Crystal & Case & Theory & Net magnetic moment [μB/atom] & measured \\
\hline
L21 FeCo$_2$Ge & +1.2% uniaxial strain parallel to [110] & hybrid DFT (HSE06) & 1.50 & unstrained FeCo2Ge (full-Heusler, Fm-3m): saturation moment per atom 1.435 μB \\